DFT results

With HSE, we obtain for OsLaNaH₆ (F4̄3m, cubic) a computed band gap of 3.7 eV.

Calculations on BiCs₂Sb₂ (Fmmm, orthorhombic) with HSE yield a computed band gap of 0.4 eV.

Calculations on Pt₄Ni₃ (I4/mmm, tetragonal) with r²SCAN yield a computed band gap of 0.0 eV.

With HSEsol, we obtain for LiLa2TaO6 (P21/c) a computed band gap of 5.6 eV.

With G0W0 with spin-orbit coupling, we obtain for Ti₂In₂O₇ (C2/m, monoclinic) a computed band gap of 5.2 eV.

Calculations on Mg₂SeS (P4̄m2, tetragonal) with HSE yield a computed band gap of 3.8 eV.

With HSE, we obtain for perovskite cadmium hafnate a computed band gap of 4.0 eV.

As measured, TaON (P21/c) has a band gap of 2.4 eV (powder, diffuse reflectance). With evGW0, we obtain for baddeleyite-type tantalum oxide nitride a computed band gap of 3.1 eV.

As measured, MgAgSb (I-4c2) has a band gap of 0.16 eV (estimate from experiment). With HSE, we obtain for half-Heusler magnesium silver antimonide a computed band gap of 0.0 eV.

With G0W0 with spin-orbit coupling, we obtain for In2GeSe (I-42d) a computed band gap of 0.2 eV.

Experiment gives SiC (F-43m) a band gap of 2.36 eV (3C, 298 K). With HSEsol, we obtain for 3C-SiC (F-43m) a computed band gap of 2.2 eV.

With G0W0 with spin-orbit coupling, we obtain for Sn₂CaO₅ (Cmcm, orthorhombic) a computed band gap of 3.9 eV.